alpha-NaS (space group P-62m) was studied in MACE-MPA-0+D3(BJ) (machine-learned potential), where its formation energy from the elements equals -1.0 eV atom⁻¹. In experiments on it, the formation enthalpy is -397 kJ/mol for Na2S2 (298 K).

a hcp Ni(11-20) slab (space group P63/mmc) (slab thickness = 5.0 Å) was studied in EAM (force field), where its surface formation energy equals 2.0 J/m². As measured, Ni (Fm-3m) has a mean surface energy of 2.28 J/m².

The (0001) surface of C40 NbSi2 (space group P6422) (11.0 Å film) was studied in PBE, where its surface formation energy equals 2.3 J/m².

a LaCu2Si2(100) slab (space group I4/mmm) (slab thickness = 6.2 Å) was studied in PBEsol, where its work function φ equals 3.9 eV.

a SrAlSnH(11-20) slab (space group P3m1) (slab thickness = 6.7 Å) was studied in PBEsol (remark: doubtful), where its work function φ equals 4.0 eV.

The neutral Vac_La defect in LaY3N4 (space group Cmmm) (32-atom host supercell, chemical potentials taken from the elemental phases) was studied in PBEsol, where its formation energy equals 7.5 eV.

Within vdW-DF-C09, an ordered Hf0.5Zr0.5O2(100) slab (space group I-4m2) (slab thickness = 4.0 Å) is found to have an E_vac − E_VBM of 7.2 eV.

Within PBEsol, niccolite (NiAs) is found to have a volume of 14 Å³/atom. Experiment gives it a volume of 14.07 Å³/atom (diffraction).

Within r2SCAN, Sn2Si3CGe4 (space group Cm) is found to have a formation energy from the elements of 0.2 eV atom⁻¹.

Within optB88-vdW, Ta2Mo2SSe7 (space group P3m1) is found to have a formation energy from the elements of -0.8 eV atom⁻¹.

Within HSE06@PBE, LuOBiS2 (space group P4/nmm) is found to have a theoretical energy gap of 1.1 eV.

Within SevenNet-l3i5 (machine-learned potential), a β-NbNO(001) slab (slab thickness = 10.2 Å) is found to have a surface formation energy of 1.2 J/m².

Within PBE+D3(BJ), α-ZrNBr is found to have a formation energy from the elements of -1.8 eV atom⁻¹.

The neutral Vac_Rh defect in RuRhAl2 (space group P4/mmm) (32-atom supercell) was studied in PBEsol (remark: doubtful), where its density of states within about 0.4 eV of the Fermi energy equals 0.408 states/eV per atom.

ordered Na0.75Li0.25H (space group Pm-3m) was studied in PBEsol, where its theoretical energy gap equals 3.4 eV.

Within PBE, the (100) surface of FeNiB2 (space group Pmn21) (7.7 Å film) (remark: doubtful) is found to have a density of states within about 0.2 eV of the Fermi energy of 0.508 states/eV per atom.

Within PBE, a zinc-blende InP(110) slab (slab thickness = 12.5 Å) is found to have a theoretical minimum vertical band gap of 1.127 eV. When bulk InP (zincblende, F-43m) is measured, the band gap is 1.34 eV (300 K, direct).

Pd3PtS4 (space group Fmmm) was studied in r2SCAN+rVV10, where its formation energy from the elements equals -0.5 eV atom⁻¹.

Within HSE03, an In3PAsSb(11-20) slab (space group P3m1) (slab thickness = 8.7 Å) is found to have an E_vac − E_VBM of 5.1 eV.

Within PBEsol, ordered In0.5Ga0.5P (space group P3m1) is found to have a formation energy from the elements of -0.3 eV atom⁻¹.

Within r2SCAN, the C_N defect (next to 3 Cr and 3 W) in W2MoCrN4 (space group Cm) (1/12 substitution) is found to have a density of states within about 0.4 eV of the Fermi energy of 0.451 states/eV per atom, a DOS spin polarization near EF of 24.24 % and a maximum local spin moment of 1.967 Bohr magnetons.

a MoGeSi(100) slab (space group I4mm) (slab thickness = 9.8 Å) was studied in PBE, where its density of states within about 0.2 eV of the Fermi energy equals 0.571 states/eV per atom.

Within PBE, the (110) surface of TiNbGa2 (space group Pmmm) (11.4 Å film) (remark: doubtful: it includes the strain energy of another functional's geometry) is found to have a surface formation energy of 1.5 J/m².

Within PBEsol, Zr3Ge3N8 (space group R3) is found to have a unit cell dimension a of 9.412 Å and a cell length c of 6.835 Å.

a M'-type YTaO4(010) slab (slab thickness = 16.6 Å) was studied in SevenNet-l3i5 (machine-learned potential), where its surface formation energy equals 0.6 J/m².

Within SevenNet-l3i5 (machine-learned potential), WGeSi (space group I4mm) is found to have a formation energy from the elements of -0.1 eV atom⁻¹.

Within PBEsol, a neutral Ga vacancy in AlGaN2 (space group Cm) (under -1% of biaxial strain in the (11-20) plane, 32-atom cell, from the pure elements) is found to have a formation energy of 7.7 eV.

Within HSE03, orthorhombic BaSi2 is found to have a theoretical largest spacing between adjacent energy levels near the Fermi level of 1.141 eV and a theoretical energy gap between occupied and unoccupied states of 1.141 eV. Measurements on it find a band gap of 1.3 eV.

a KSbO2(001) slab (space group C2/c) (slab thickness = 6.9 Å) was studied in PBE+D3(BJ) (remark: doubtful: it includes the strain energy of another functional's geometry), where its surface formation energy equals 0.5 J/m².

Within PET-OMat-S (machine-learned potential), CoNiPtSi6 (space group Imm2) is found to have a polycrystalline transverse sound velocity of 2.591 km/s and a Debye temperature from elastic wave velocities of 361.0 K.

Within LDA, Sr3CdIrO6 (space group R-3c) is found to have a formation energy from the elements of -2.3 eV atom⁻¹.

an ordered Si1.5Ge0.5C(010) slab (space group Cc) (slab thickness = 5.0 Å) was studied in PBE+D3(BJ), where its theoretical energy gap equals 0.0 eV.